DFT results

- CrSr2O3H (space group Immm): DFT-HSE06 (remark: not the ground state) heat of formation -2.24 eV/atom
- CaIr2Pb7 (space group I4/mmm): DFT-PBEsol bulk modulus B 68 GPa
- SnLi2Te3 (space group Imm2): DFT-HSE06 ρ 4.397 g cm⁻³, mean distance to the closest neighbouring atom 2.731 Å, lattice parameter along the a axis 4.450 Å, length of lattice vector b 13.52 Å, c-axis length 6.467 Å, mean distance between the tin site and the 4 closest atoms 2.777 Å
- Pd2Nb5 (space group I4/mmm): MACE-MPA-0 (machine-learned potential) average volume per atom 17.3 Å³ per atom
- stibnite-type Bi2S3: r2SCAN+D3(BJ) average volume per atom 25.0 Å³ per atom [expt.: volume 25.35 Å³/atom (diffraction)]
- Al2CuAgSe4 (space group I-42m): DFT-HSE06 lattice parameter along the a axis 7.907 Å, length of lattice vector b 7.908 Å, c-axis length 11.91 Å, ρ 4.827 g cm⁻³, mean distance to the closest neighbouring atom 2.448 Å
- orthorhombic BaSi2, (010) in-plane biaxial strain of -0.75%: B1WC theoretical band gap 1.51 eV [expt.: unstrained BaSi2 (Pnma): band gap 1.3 eV]
- Sn2BiNaO6 (space group C2/m): ωB97X theoretical band gap 7.82 eV
- Hg5ZnS3Se3 (space group P3m1): DFT-PBEsol heat of formation -0.25 eV/atom
- Fe2MnSiGe (space group Pmm2): DFT-HSE06 theoretical band gap 0.00 eV
- In3Rh4Sc (space group Pmmm): MS-B86bl DOS within ~0.2 eV of E_F 0.294 states/eV per atom
- Nb2WMoSe8 (space group Pmm2), +0.75% uniaxial strain along [100]: optB88-vdW DOS within ~0.4 eV of E_F 0.437 states/eV per atom, strain energy 0.522 meV/atom, uniaxial tensile stress (negative in compression) 0.966 GPa
- Al3RuHf2 (space group P6_3/mmc): MACE-MPA-0 (machine-learned potential) C44 89.88 GPa, Poisson's ratio (Voigt–Reuss–Hill average) 0.295, longitudinal sound velocity v_l (polycrystalline) 5.173 km s⁻¹, shear sound speed (polycrystalline) 2.790 km s⁻¹, Debye characteristic temperature from elastic data 361.8 K
- InCuBe2Te4 (space group I-42m): DFT-r2SCAN electron band mass 0.34 m_e
- PbZnCu2S4 (space group P-42m): DFT-r2SCAN heat of formation -0.48 eV/atom
- 2H-NbSe2, ε_[11-20] = +1%, uniaxial: rVV10 theoretical band gap 0.00 eV [expt.: unstrained NbSe2 (P63/mmc): band gap 0 eV (a metal, no gap)]